| formula | space group | case | method | remark | result | measured |
|---|---|---|---|---|---|---|
| SnSi4C3Ge2 | Cm | neutral germanium on the silicon site (site 2 of 4), 30-atom supercell, elemental reference states | DFT (LDA) | - | energy of formation 0.25 eV | - |
| 4H-Ag | P63/mmc | - | DFT-PBE | - | average volume per atom 17.8 Å³ per atom | volume 18.04 Å³/atom (diffraction) |
| InAlAsSb | R3m | neutral indium on the arsenic site, 28-atom supercell, elemental reference states | AM05 | doubtful: it includes the strain energy of another functional's geometry | energy of formation 0.97 eV | - |
| FeNiSi2 | P21 | (1 0 0)-oriented surface, film thickness 4.5 Å | DFT-PBE | doubtful | surface energy 1.56 J/m2 | - |